Calculated properties

compound	space group	system	functional	remark	result	measured
HfZrO₄ (hafnium zirconate)	#59	-	BLYP	-	calculated minimum direct band gap 4.213 eV	-
LiC	#71	B-for-C substitution (B_C), 1 in 16	r²SCAN	-	total magnetization of the cell 1 μ_B; maximum spin magnetic moment on a single atom 0.371 μ_B	-
TiSnS2Se2	Pm	sheet, 2 layers	BLYP	-	electronic density of states near the Fermi level (within about 0.2 eV) 0.215 states/eV per atom	-
Cu3Au-type Pt₃Zn(111)	-	6.8 Å film	RPBE	-	electronic density of states near the Fermi level (within about 0.2 eV) 0.991 states/eV per atom	-
Sb2SeTe2	R3m	sheet, 1 layer	PBE+D4	-	energy of cleavage 0.5 J m⁻²	-
HfPtS4	P2/m	sheet, 3 layers	HSE	doubtful: the cells may differ in a second way, such as a distortion that only some of them made, so their differences needn't come from the stated change	calculated energy gap 1.5 eV	-
MoW₂TiSe₄Te₃S	#6	-	PBE+D3(BJ)	-	calculated energy gap 0.0 eV	-
Pb3S2Se	P-3m1	(11-20) surface, 6.3 Å film	rev-vdW-DF2	doubtful: it includes the strain energy of another functional's geometry	surface formation energy 0.7 J m⁻²	-
NiHfSi	-	(110) film, about 10 Å thick (on the ordered crystal's own axes), with V for the outermost Hf	RPBE	-	CBM depth below vacuum 4.4 eV	-
YTeF(112̄0)	#166	6.1 Å film	GGA-PBEsol	-	CBM depth below vacuum 3.5 eV	-
fluorite-type Ga₂Au	-	-	GGA-PBE	-	E_f -0.3 eV per atom	-
Te₄TiGeO₁₂	#2	-	SevenNet-0 (machine-learned potential)	-	transverse elastic wave velocity in the polycrystal 1.785 km s⁻¹; Debye temperature derived from elastic moduli 231.2 K	-
MoWS₄	#187	neutral S self-interstitial (Sᵢ), 24-atom cell, from the pure elements	GGA-PBE	doubtful: it includes the strain energy of another functional's geometry	ΔEf 3.1 eV	-
beta-trisilicon tetranitride	#176	Ge-for-Si substitution (Ge_Si), 1 in 12	HSE06@PBE	-	calculated largest gap near EF 5.602 eV; calculated E_LUMO − E_HOMO 5.602 eV	undoped Si3N4 (Fd-3m): band gap = 5.05 eV
BAlAsSb(112̄0)	#160	7.8 Å film	GGA-PBEsol	doubtful: it includes the strain energy of another functional's geometry	surface formation energy 0.8 J m⁻²	-
SiZrO4	I-4m2	Ta substituting for Zr, under -3.6% of biaxial strain in the (001) plane (on the ordered crystal's own axes), 1 in 5	GGA-PBE	-	total magnetization of the cell 0.999 μ_B	-
AlInP₂(010)	#26	6.9 Å film	HSE06@PBE	doubtful: the step to a band edge, which was taken from another method's bands, may not hold here	calculated minimum direct band gap 2.614 eV	In0.5Al0.5P (zincblende random alloy, F-43m): smallest direct gap = 2.6 eV (film, low-temperature optical absorption)
RuCuAl4	R-3m	-	vdW-DF2	-	electronic density of states near the Fermi level (within about 0.2 eV) 0.373 states/eV per atom	-
Y2PdNiBi2	R3m	neutral Ni-on-Pd antisite, 24-atom cell, from the pure elements	GGA-PBE	doubtful: it includes the strain energy of another functional's geometry	ΔEf 0.6 eV	-
NiPdMn₂(110)	#123	6.1 Å film	PET-OMat-S (machine-learned potential)	-	surface formation energy 1.6 J m⁻²	-
rhombohedral lanthanum orthochromite	-	Co-for-Cr substitution (Co_Cr), 1 in 6	GGA-PBE	-	cell length a 5.546 Å; unit cell dimension c 13.26 Å; average distance from the dopant site to its 6 nearest neighbors 1.956 Å; atomic volume change ΔΩ/Ω0 -0.891 %	-
Mg4CdCuO6	P2/m	-	DFT-LDA	-	maximum spin magnetic moment on a single atom 0.551 μ_B	-
MnFe₂(0001)	#164	6.0 Å film	RPBE	not the ground state; doubtful	net magnetization 0.6 μB per atom	-
WTiO4	Pmma	(100) surface, 7.9 Å film	GGA-PBEsol	-	vacuum work function 4.5 eV	-